Computed values

[r²SCAN+rVV10] C4H6CuN6Na2O4 (space group P2/c): cell volume per atom = 10.6 Å^3/atom [observed: volume = 11.10 Å³/atom (150 K, diffraction)]
[r2SCAN] Mg2Ni2Cu (space group P4/mbm): principal EFG component V_zz at the Mg site = 1.68 ×10²¹ V/m², EFG asymmetry parameter η at the Mg site = 0.83, magnitude of e²qQ/h at the Mg site = 8.07 MHz, highest Mg NQR frequency = 2.20 MHz, principal EFG component V_zz at the Ni site = -2.90 ×10²¹ V/m², EFG asymmetry parameter η at the Ni site = 0.15
[r2SCAN] AgMn2S4 (space group Fd-3m): net spin moment = 1.00 Bohr magnetons per atom
[r²SCAN+U] Sr2TiMoO6 (space group C2/m): electron effective mass m_n* (density of states) = 0.91 m_0, conduction band effective density of states N_c at 300 K = 2.2e+19 cm^-3, splitting between the lowest CB and the next like-spin CB = 0.53 eV, valence-band hole effective mass = 4.5 m_0, DOS effective mass m*_DOS (holes) = 12 m_0, 300 K effective density of valence-band states N_V = 1.1e+21 cm^-3
[r²SCAN+rVV10] SrHgPaBr6 (space group P-31c): electron effective mass m_n* (density of states) = 14 m_0, conduction band effective density of states N_c at 300 K = 1.3e+21 cm^-3, splitting between the lowest CB and the next like-spin CB = 0.00 eV, energy distance to the bottom of the conduction band of opposite spin = 0.45 eV, DOS effective mass m*_DOS (holes) = 10 m_0, 300 K effective density of valence-band states N_V = 8.3e+20 cm^-3
[r2SCAN] Sc2NiP2 (space group P63/mmc): mean atoms-in-molecules (AIM) charge on Sc = 1.68 e, mean atoms-in-molecules (AIM) charge on Ni = -0.38 e, mean atoms-in-molecules (AIM) charge on P = -1.49 e
[r2SCAN] KRh2SbP (space group I4mm): intensity reflection coefficient at 450 nm = 44 %, intensity reflection coefficient at 550 nm = 45 %, intensity reflection coefficient at 633 nm = 35 %, intensity reflection coefficient at 650 nm = 34 %
[r²SCAN+U] Mg14CoVO16 (space group Pmmm): nearest-neighbour Mg–O distance = 2.07 Å, nearest-neighbour Co–O distance = 2.09 Å, nearest-neighbour V–O distance = 2.11 Å
[r2SCAN] ZrFeIr (space group Imma): mean atoms-in-molecules (AIM) charge on Zr = 1.59 e, mean atoms-in-molecules (AIM) charge on Fe = 0.06 e, mean atoms-in-molecules (AIM) charge on Ir = -1.65 e
[r2SCAN] TiAuZn (space group P63/mmc): unscreened Drude plasma energy = 2.77 eV, lowest unscreened intraband plasma energy over electric-field directions = 2.65 eV, ħω of the lowest plasmon = 12.45 eV, Q_LSP (−ε′/ε″) at 633 nm = 0.31, total solar absorptance of an opaque surface = 41 %, luminous transmittance of a 10 nm thick film = 27 %
[HSE06] MgTi2Si4O12 (space group P1): largest absolute integrated magnetization in any Ti atomic sphere = 0.71 Bohr magnetons
[r2SCAN] Zr3Mn2Rh (space group P4/mmm): avg. spin mag. moment per Mn (own + induced) = 2.33 Bohr magnetons
[r²SCAN+rVV10] CaLa2As3 (space group P-3m1): density of states at the Fermi energy = 0.90 per eV per atom
[r²SCAN+rVV10] K2Cu2ZrTe4 (space group C222): mean atoms-in-molecules (AIM) charge on K = 0.81 e, mean atoms-in-molecules (AIM) charge on Cu = 0.12 e, mean atoms-in-molecules (AIM) charge on Zr = 1.64 e, mean atoms-in-molecules (AIM) charge on Te = -0.88 e
[r2SCAN] ordered SrZn2In0.5Al1.5 (space group P-4m2): ρλ along the worst axis = 15.2 ×10⁻¹⁶ Ω m²
[r2SCAN] Mg5PdGa4 (space group P4/mmm): nearest-neighbour Mg–Pd distance = 2.74 Å, nearest-neighbour Mg–Ga distance = 2.86 Å
[r2SCAN] Zr2Tc (space group Cmcm): σ_abs/V for a small spherical nanoparticle in water at λ = 400–700 nm = 9.9 μm²/μm³, σ_abs/V for a small spherical nanoparticle in water at λ = 700–1350 nm = 5.2 μm²/μm³
[r2SCAN] BaCaAg3 (space group Cmcm): occupation n_5p per Ba atom = 6.0, barium 5p band centre (filled states only, Fermi level at zero) = -14.11 eV, occupation n_4d per Ag atom = 9.9, silver 4d band centre (filled states only, Fermi level at zero) = -4.95 eV
[r²SCAN+rVV10] C14H4Cl2N2O6 (space group P21/c): formation energy from the elements = -0.12 eV per atom
[r2SCAN] CsYSiO4 (space group P21/m): convex hull distance ΔE_hull = 27 meV/atom, cohesive energy per atom = 6.11 eV per atom, mass density = 4.33 g/cm3
[r2SCAN] Ca3Pd2Sn7 (space group Cmmm): interband contribution to ε_2 at 3 eV = 15, interband contribution to ε_2 at 5 eV = 5.6
[r²SCAN+rVV10 shifted to the HSE06 gap] C5H4ClNO2 (space group P21/c): refractive index along the c axis at 589 nm = 1.59, refractive index n_b at 589 nm = 1.78, refractive index at 589 nm normal to the bc plane = 2.35
[r2SCAN] KLiBeS2 (space group I-4m2): nearest-neighbour Be–S distance = 2.24 Å, nearest-neighbour Li–S distance = 2.24 Å, nearest-neighbour K–S distance = 3.33 Å
[r²SCAN+rVV10] Cs2U3Se8 (space group C2/m): nearest-neighbour U–Se distance = 2.72 Å, nearest-neighbour Cs–Se distance = 3.54 Å
[r²SCAN+rVV10] C9H12N8 (space group P-1): convex hull distance ΔE_hull = 140 meV/atom, cohesive energy per atom = 4.76 eV per atom, mass density = 1.49 g/cm3
[HSE06] Li6NiBr8 (space group Fm-3m): calculated minimum direct band gap = 3.80 eV
[r²SCAN+U] Ag2GaCrO4 (space group P-3m1): G = 48.2 GPa, Young's modulus = 132 GPa, Poisson's ratio ν = 0.36, mass density = 6.96 g/cm3, B = 156 GPa, universal elastic anisotropy index = 6.5
[r2SCAN] Sc7Au2Te2 (space group Imm2): B_0 = 79 GPa
[r2SCAN] CaPd6Ag5 (space group Immm): average Bader volume of Ca = 11.4 Å^3, average Bader volume of Pd = 17.7 Å^3, average Bader volume of Ag = 16.3 Å^3
[r²SCAN+rVV10] IrAsS4 (space group C2/m): in-plane conduction-band effective mass = 0.18 m_0, electron effective mass m_n* (density of states) = 0.32 m_0, conduction band effective density of states N_c at 300 K = 4.4e+18 cm^-3, CB1–CB2 separation = 1.76 eV, valence-band hole effective mass = 0.88 m_0, in-plane hole mass = 0.76 m_0
[r²SCAN shifted to the HSE06 gap] SrPuGeO5 (space group C2/c): refractive index at 589 nm nearly parallel to a* = 1.81, refractive index n_b at 589 nm = 1.83, principal index of refraction at λ = 589 nm with vibration direction 8° from c = 2.07
[r2SCAN] V3Mn (space group Cmcm): occupation n_3d per V atom = 4.0, vanadium 3d band centre (filled states only, Fermi level at zero) = -1.45 eV, occupation n_3d per Mn atom = 5.8, manganese 3d band centre (filled states only, Fermi level at zero) = -2.24 eV